{"compound": "rock-salt ScN", "space_group": "Fm-3m", "system": "+4.5% biaxial strain in the (001) plane", "method": "SCAN", "mean atomic volume [Å³/atom]": 12.1, "observed": "unstrained ScN (Fm-3m): volume 10.94 Å³/atom (diffraction)"}
{"compound": "InPN2", "space_group": "P3m1, trigonal", "method": "MACE-MPA-0 (machine-learned potential)", "mean atomic volume [Å³/atom]": 16.4}
{"compound": "ordered BaZr0.5Ti0.5O3", "space_group": "P4/mmm, tetragonal", "system": "-2.4% biaxial strain parallel to (100)", "method": "PET-OMat-S (machine-learned potential)", "mean atomic volume [Å³/atom]": 13.7}
{"compound": "intermetallic NiAuSn8", "space_group": "C222, orthorhombic", "system": "+2% biaxial strain parallel to (001)", "method": "MACE-MPA-0 (machine-learned potential)", "mean atomic volume [Å³/atom]": 25.3}
{"compound": "Pb3Se2Te", "space_group": "I4/mmm, tetragonal", "method": "PBE", "mean atomic volume [Å³/atom]": 31.8}
{"compound": "intermetallic TbNi5Ga", "space_group": "Pnma, orthorhombic", "method": "PBE", "mean atomic volume [Å³/atom]": 13.5}
{"compound": "NaH", "space_group": "Fm-3m", "system": "+2.4% uniaxial strain along [001]", "method": "LDA", "mean atomic volume [Å³/atom]": 13.2, "observed": "unstrained NaH (Fm-3m): volume 14.53 Å³/atom (diffraction)"}
{"compound": "indium gallium oxide InGaO3", "space_group": "R32, rhombohedral", "system": "-1.5% biaxial strain parallel to (0001)", "method": "PBE", "mean atomic volume [Å³/atom]": 11.5, "observed": "unstrained InGaO3 (P63/mmc): volume 11.42 Å³/atom (diffraction)"}
{"compound": "B4As3Sb", "space_group": "Cm, monoclinic", "system": "-2% biaxial strain parallel to (001)", "method": "GFN1-xTB (tight binding)", "mean atomic volume [Å³/atom]": 13.4}
{"compound": "α-ZrNI", "space_group": "Pmmn, orthorhombic", "method": "PBE+D3(BJ)", "mean atomic volume [Å³/atom]": 23.9}
{"compound": "TiSi2O6", "space_group": "C222, orthorhombic", "system": "+2% biaxial strain parallel to (001)", "method": "PW91", "mean atomic volume [Å³/atom]": 16.2}
{"compound": "intermetallic TiCoPtAl", "space_group": "Pmmm, orthorhombic", "method": "r2SCAN", "mean atomic volume [Å³/atom]": 13.7}
{"compound": "Ba2Zr2N3F3", "space_group": "P-4m2", "method": "PET-MAD-S 1.6+D3(BJ) (machine-learned potential)", "mean atomic volume [Å³/atom]": 15.7}
{"compound": "potassium scandium tin oxide KScSn2O6", "space_group": "Pmm2, orthorhombic", "system": "+0.75% biaxial strain parallel to (010)", "method": "PBE", "mean atomic volume [Å³/atom]": 14.2}
{"compound": "hafnium tungsten oxide HfWO5", "space_group": "Pmn2_1, orthorhombic", "system": "P = 10 GPa", "method": "PET-MAD-S 1.6 (machine-learned potential)", "mean atomic volume [Å³/atom]": 13.5}
{"compound": "intermetallic LiZn", "space_group": "P4/mmm, tetragonal", "method": "MACE-MPA-0 (machine-learned potential)", "mean atomic volume [Å³/atom]": 14.7, "observed": "LiZn (Fd-3m): volume 15.14 Å³/atom (diffraction)"}
{"compound": "strontium manganese iron oxide Sr2MnFeO6", "space_group": "P4/mmm, tetragonal", "system": "+0.8% biaxial strain parallel to (100)", "method": "PW91", "mean atomic volume [Å³/atom]": 11.6}
{"compound": "BaSrZr2O6", "space_group": "Fm-3m", "system": "-0.8% biaxial strain in the (111) plane", "method": "rigid-ion Morse (force field)", "mean atomic volume [Å³/atom]": 14.5}
{"compound": "ordered CoSi0.25Ge0.75", "space_group": "R3, rhombohedral", "method": "r2SCAN", "mean atomic volume [Å³/atom]": 11.7}
{"compound": "Th2BiN2", "space_group": "I4/mmm", "system": "at 1 GPa", "method": "PBEsol", "mean atomic volume [Å³/atom]": 22.3, "observed": "Th2BiN2 (I4/mmm) at ambient pressure: volume 22.62 Å³/atom (diffraction)"}
{"compound": "WSSe", "space_group": "P3m1, trigonal", "method": "PET-OMAD-S+D3(BJ) (machine-learned potential)", "mean atomic volume [Å³/atom]": 17.7}
{"compound": "intermetallic TaCu", "space_group": "C2/m, monoclinic", "method": "PET-OMat-S (machine-learned potential)", "mean atomic volume [Å³/atom]": 15.4}
{"compound": "L12 AgPt3", "space_group": "Pm-3m", "system": "-4.5% uniaxial strain along [001]", "method": "EAM (force field)", "mean atomic volume [Å³/atom]": 15.0, "observed": "unstrained AgPt3 (Pm-3m): volume 14.83 Å³/atom (diffraction)"}
{"compound": "In2Ga2AlAs5", "space_group": "R3m", "system": "+1% biaxial strain in the (0001) plane", "method": "PBEsol", "mean atomic volume [Å³/atom]": 25.3}